{"compound": "alpha-Cd3P2", "measured": "Cd3P2 (Pn-3m): volume = 22.25 Å³/atom (diffraction)", "method": "HSE06 hybrid DFT", "mean atomic volume [Å³ per atom]": 23.9}
{"compound": "InSb2S4Cl", "space_group": "C2/m", "measured": "volume = 24.32 Å³/atom (293 K, diffraction)", "method": "B3LYP", "mean atomic volume [Å³ per atom]": 28.7}
{"compound": "OsNaO3", "space_group": "Pnma", "measured": "ordered moment = 1 μB (perovskite, for Os)", "method": "SCAN", "Os spin moment [Bohr magnetons]": 1.03}
{"compound": "spinel Mn2ZnO4", "measured": "a = 8.077 Å (tetragonally distorted spinel)", "method": "r²SCAN0", "a [Å]": 5.684, "c lattice constant [Å]": 9.195}
{"compound": "orthorhombic OsB2", "method": "HSE06 hybrid DFT", "single-crystal elastic constant C33 [GPa]": 822, "single-crystal elastic constant C44 [GPa]": 216, "single-crystal elastic constant C66 [GPa]": 213}
{"compound": "KOH", "space_group": "P2_1/c", "measured": "a = 5.947 Å (77 K, neutron powder diffraction, on the paper's own axes)", "method": "optB86b-vdW", "a [Å]": 5.591, "lattice parameter b [Å]": 3.947, "c lattice constant [Å]": 7.850, "lattice angle β [°]": 110.85}
{"compound": "perovskite RbMnF3", "space_group": "Pm-3m", "method": "r²SCANh", "Mn spin moment [Bohr magnetons]": 4.25}
{"compound": "Cu3BiS3", "space_group": "P2_12_12_1", "measured": "Cu3BiS3 (P212121): highest zone-centre phonon = 331 cm⁻¹ (film, Raman)", "method": "PET-OMAD, harmonic, on a structure that the potential relaxed and DFT didn't", "remark": "without LO-TO splitting", "maximum zone-center phonon frequency (no LO-TO splitting) [cm⁻¹]": 361}